Lattice constant a: theory against experiment

alpha-Li6UO6: calculated: DFT (PBEsol) 8.351 Å | experiment: 8.381 Å (single crystal, X-ray diffraction)
LiBa4B3N6 (Im-3m): calculated: HSE06 hybrid DFT 7.841 Å; r2SCAN meta-GGA 7.856 Å | experiment: 7.88 Å (cubic)
NdTeF (P4/nmm): calculated: DFT (PBEsol) 4.147 Å | experiment: 4.487 Å (PbFCl type)
SrCuSF (P4/nmm): calculated: HSE06 hybrid DFT 3.959 Å; DFT (PBEsol) 3.904 Å; r2SCAN meta-GGA 3.935 Å | experiment: 3.957 Å (diffraction)
defect chalcopyrite ZnAl2Te4: calculated: DFT (PBEsol) 5.966 Å; HSE06 hybrid DFT 6.037 Å; r2SCAN meta-GGA 6.042 Å | experiment: 5.904 Å (defect chalcopyrite, 298 K, structure type marked uncertain); 5.94 Å (experimental value quoted from Hahn et al.)
DyH3 (P63/mmc): calculated: DFT (PBEsol) 3.614 Å | experiment: 3.671 Å (hexagonal, 298 K)
BaMgPF (P4/nmm): calculated: HSE06 hybrid DFT 4.313 Å; r2SCAN meta-GGA 4.319 Å; r²SCAN+rVV10 4.3 Å | experiment: 4.31 Å (LaOAgS-type (1111) tetragonal, 293 K, powder XRD)
iseite (Mn2Mo3O8): calculated: HSE06 hybrid DFT 5.76 Å; DFT (PBEsol) 5.757 Å; r2SCAN meta-GGA 5.783 Å; PBE0 5.761 Å; DFT-LDA 5.717 Å; DFT (PBE) 5.822 Å; rev-vdW-DF2 5.799 Å; r²SCANh 5.765 Å | experiment: 5.795 Å (12 K, X-ray powder diffraction); 5.797 Å (Zn2Mo3O8 type, hexagonal); 5.801 Å (298 K, X-ray powder diffraction)
CuRhO2 (R-3m): calculated: DFT (PBEsol) 3.103 Å | experiment: 3.075 Å (CsCl2I type); 3.08 Å; 3.082 Å (powder X-ray diffraction at room temperature)
Nb2CrB2 (P4/mbm): calculated: DFT (PBE) 5.946 Å; DFT (PBEsol) 5.894 Å | experiment: 5.925 Å (powder, experimental cell quoted from ICSD 613529)
GdAu3Al7 (R-3c): calculated: PBE+U 8.114 Å; DFT (PBE) 8.121 Å | experiment: 8.038 Å (single crystal, 295 K, single-crystal X-ray diffraction)
tetragonal LaC2 (I4/mmm): calculated: DFT-LDA 3.859 Å; BEEF-vdW 3.97 Å; vdW-DF-cx 3.897 Å; r²SCAN+rVV10 3.935 Å; B3LYP 4.009 Å; DFT (PBE) 3.95 Å; DFT (PBEsol) 3.891 Å; r2SCAN meta-GGA 3.951 Å | experiment: 3.935 Å (α, tetragonal CaC2 type)
Y3NiAl3Ge2 (P-62m): calculated: r2SCAN meta-GGA 6.938 Å; DFT (PBEsol) 6.879 Å | experiment: 6.948 Å (diffraction)
L12 Mn3Pt (Pm-3m): calculated: r2SCAN meta-GGA 3.934 Å | experiment: 3.87 Å (cubic, paramagnetic state); 3.834 Å (γ', ordered Cu3Au type)
UIrAl (P-62m): calculated: DFT (PBEsol) 6.795 Å | experiment: 6.958 Å (295 K)
AgRhO2 (R-3m): calculated: r2SCAN meta-GGA 3.05 Å; DFT (PBEsol) 2.989 Å | experiment: 3.069 Å (powder X-ray diffraction)